| formula | symmetry | case | functional | calculated Eg [eV] | expt. |
|---|---|---|---|---|---|
| Hf3Se3S2Te | P1 | - | r2SCANh | 1.23 | - |
| TaWN2 | Cmc21 | - | PBEsol | 0.00 | - |
| KRhSe2 | R3m | +3% biaxial strain in the (0001) plane, other dimensions held | HSE06 | 1.59 | - |
| YRu2P2 | I4/mmm | - | HSE06 | 0.00 | - |
| Ru2Rh | I4/mmm | - | HISS | 0.00 | - |
| CdGa2SnO6 | P-3m1 | - | M06-HF | 8.00 | - |
| rhombohedral ZnIn2S4 | R3m | - | HSE06+D3(BJ) | 1.18 | band gap 2.86 eV (single crystal, optical absorption at room temperature) |
| CuInSiSe4 | I-4 | - | HSE06 | 2.15 | - |
| ordered Cs1.5Rb0.5AuP | Pm | - | DSH | 1.87 | - |
| KAuO2 | Cmcm | +1.5% biaxial strain in the (001) plane, other dimensions held | HSE06 | 3.21 | - |
| rhombohedral Ca3SiO5 | R3m | (10-10) in-plane biaxial strain of -1.2% | PBEsol | 3.25 | - |
| wurtzite MgS | P63mc | - | PBEsol | 3.31 | - |
| YAuNiGe2 | I-4m2 | at the lattice parameters of YCuNiGe2 | HSE06 | 0.00 | - |
| Pb2Be2SSe3 | P3m1 | - | GW (G₀W₀@HSE06) | 0.76 | - |
| BaMgRh2N2 | P4/mmm | at the lattice parameters of CaMgRh2N2 | SG4 | 0.00 | - |
| zinc-blende CdS | F-43m | - | r2SCAN+rVV10 | 1.52 | band gap 2.42 eV (sphalerite, 298 K) |